Computed values

crystal	symmetry	case	experiment	theory	remark	net magnetic moment [μB per atom]
Mn2Li3Au3	Pmmm	-	-	r²SCAN+SOC	not the ground state	1.05
CuCoP₂O₇	C2	-	-	r²SCAN0	-	0.36
NbCoSe2	P-4m2	+1.2% biaxial strain in the (001) plane	-	DFT (LDA)	-	0.03
MnFe₂Si	Pm3̄m	-	MnFe2Si (Fm-3m): saturation moment per atom 0.4625 μB (2 K, spontaneous magnetization)	optPBE-vdW	not the ground state	0.75
Sc₃Ag₃VTe₈	R3̄m	at 3 GPa	-	DFT-HSE06	-	0.12
D019 WCo₃	P6₃/mmc	+1.2% biaxial strain in the (0001) plane	-	DFT-PBEsol	-	0.19
VSi₄C₅	R3m	-	-	DFT-PBEsol	-	0.09
FeTi₂Te₄	C2/m	on the lattice of FeCr2Te4	-	DFT-PBEsol	-	0.16
SrVSb₂	R3̄m	on the lattice of SrZrSb2	-	DFT-PBEsol	-	0.39
MnAu6Ag2	C2/m	-	-	DFT (LDA)	-	0.47
Mo2CrPtN	P4/mmm	-	-	DFT-HSE06	doubtful	0.14
TiRhCoGa	F4̄3m	-	-	DFT-r2SCAN	-	0.25
Mo₂Ag₃Co₃	Amm2	+3% uniaxial strain along [010]	-	WC	-	0.00
NpAlGa	P6/mmm	+1.2% biaxial strain in the (0001) plane	-	TM	doubtful	0.68
HfPdCo	I4mm	-	-	BEEF-vdW	-	0.34
VCd₃	Pm3̄m	-1.5% uniaxial strain along [110]	-	DFT-r2SCAN	not the ground state	0.76
Fe2WCSn	P4/mmm	on the lattice of Fe2CrCSn	-	LAK	-	0.79
VNb₂CN₂	P3̄m1	on the lattice of TaNb2CN2	-	DFT-PBEsol	-	0.08
Y₂Fe₃CoGe₄	C222	-	-	DFT-r2SCAN	-	0.75
PuPt₂Si₂	P4/nmm	-	-	DFT-HSE06	not the ground state	1.08
CuTa2O6	P-421m	-	-	TPSSh	-	0.11
Mn₄FeIr₃	I4/mmm	-	-	DFT (LDA)	-	1.80
FePSe	Immm	-	-	DFT-HSE06	-	0.91
MnPt₂Ga	Fm3̄m	-	-	rSCAN	-	1.09
Mg₂Y₂MnS₆	C2/m	-	-	DFT-HSE06	-	0.45
GdPt₃Ge	P4mm	on the lattice of ScPt3Ge	-	DFT-r2SCAN	-	1.43
CrAu5	Pm	-	-	DFT-HSE06	-	0.00
Mo₂TiCrN₄	Imma	-	-	DFT-PBEsol	-	0.35
UPtP₂	P4/nmm	-	-	DFT-HSE06	-	0.46
Mn2Cl2BrI	R3m	-	-	rev-vdW-DF2	-	1.67
Mn₃Pt₇	C2/m	-1% uniaxial strain along [010]	-	DFT-PBEsol	-	1.21
Co₅Pt₂Pd	R3m	spins alternating (11-20) planes	-	DFT-PBEsol	-	0.00